DFT results

PBEsol predicts that Mg$_{2}$Pb$_{3}$S$_{2}$Se$_{3}$ (Imm2, No. 44) (+0.75% uniaxial deformation along [100]) has a harmonic average of the effective mass of holes over crystal directions of 0.293 m_0, a total energy per atom referenced to zero strain of 0.302 meV/atom and an applied uniaxial stress (σ > 0 for tension) of 0.557 GPa. PBEsol gives scandium arsenate (P2$_{1}$/c, No. 14) a harmonic average of the effective mass of holes over crystal directions of 2.041 m_0, a Voigt–Reuss–Hill shear modulus of 112.0 GPa, a modulus of elasticity (Hill average) of 282.6 GPa, a ν$_{H}$ of 0.261 and a longitudinal acoustic velocity (polycrystalline average) of 8.441 km s⁻¹. PBEsol gives orthorhombic perovskite potassium niobate (P = 2.5 GPa) (remark: doubtful) a harmonic average of the effective mass of holes over crystal directions of 1.452 m_0. SG4 gives tetragonal silver gallium sulfide (-1.6% equibiaxial strain in (100)) a harmonic average of the effective mass of holes over crystal directions of 0.416 m_0. r2SCAN+D3(BJ) predicts that LuOPV (Pmma, No. 51) has a harmonic average of the effective mass of holes over crystal directions of 1.317 m_0 and a maximum atom-resolved spin moment of 2.029 μB. r2SCAN+rVV10 gives platinum disulfide (P6$_{3}$mc, No. 186) (lattice parameters set to PbS$_{2}$ values) a harmonic average of the effective mass of holes over crystal directions of 1.008 m_0, a c$_{11}$ of 114.4 GPa, a c$_{12}$ of 3.18 GPa, a c$_{13}$ of -7.26 GPa and a c$_{33}$ of -4.42 GPa. PBEsol+D3(BJ) gives carbon dioxide (Pnma, No. 62) a harmonic average of the effective mass of holes over crystal directions of 3.772 m_0. r2SCAN predicts that Mg$_{2}$O$_{8}$Sb$_{2}$Sr (R$\bar{3}$, No. 148) (+2.25% equibiaxial strain in (0001)) has a harmonic average of the effective mass of holes over crystal directions of 2.951 m_0, a total energy per atom referenced to zero strain of 7.374 meV/atom and a half-trace of the in-plane stress tensor (compression negative) of 4.031 GPa. r2SCAN gives Br$_{5}$ClCsInPb (P1, No. 1) (P = 3 GPa) a harmonic average of the effective mass of holes over crystal directions of 1.436 m_0. HSE06+D3(BJ) predicts that C$_{10}$H$_{8}$BrN$_{3}$O$_{2}$ (P2$_{1}$/m, No. 11) (+1% equibiaxial strain in (001)) (remark: doubtful: the k-points may have missed a band edge, or a crossing of bands) has a harmonic average of the effective mass of holes over crystal directions of 4.484 m_0. LDA predicts that KBaP (F-43m) (remark: doubtful) has a harmonic average of the effective mass of holes over crystal directions of 1.114 m_0. HLE16 predicts that AgBa$_{2}$CuF$_{2}$Te$_{2}$ (P$\bar{4}$m2, No. 115) has a harmonic average of the effective mass of holes over crystal directions of 0.848 m_0. r2SCAN gives AgBi$_{2}$LaLi$_{2}$ (P$\bar{3}$m1, No. 164) a harmonic average of the effective mass of holes over crystal directions of 0.275 m_0, a Voigt–Reuss–Hill shear modulus of 14.46 GPa, a modulus of elasticity (Hill average) of 39.22 GPa, a c$_{11}$ of 86.45 GPa and a c$_{12}$ of 24.35 GPa. HSEsol gives a sheet of indium(III) bromide (remark: doubtful) a harmonic average of the effective mass of holes over crystal directions of 0.916 m_0. EV93 gives lead zirconate (Amm2, No. 38) (strained +1.5% in shear between [100] and [010]) a harmonic average of the effective mass of holes over crystal directions of 0.655 m_0. r2SCAN+rVV10 gives nickel phosphorus trisulfide (C2/m, No. 12) (+2% uniaxial deformation along [100]) a harmonic average of the effective mass of holes over crystal directions of 0.973 m_0, a maximum atom-resolved spin moment of 1.365 μB, a total energy per atom referenced to zero strain of 3.087 meV/atom and an applied uniaxial stress (σ > 0 for tension) of 2.748 GPa. In the lab, unstrained NiPS3 (C2/m) shows an ordered moment of 1.05 μB (for Ni, by neutron diffraction).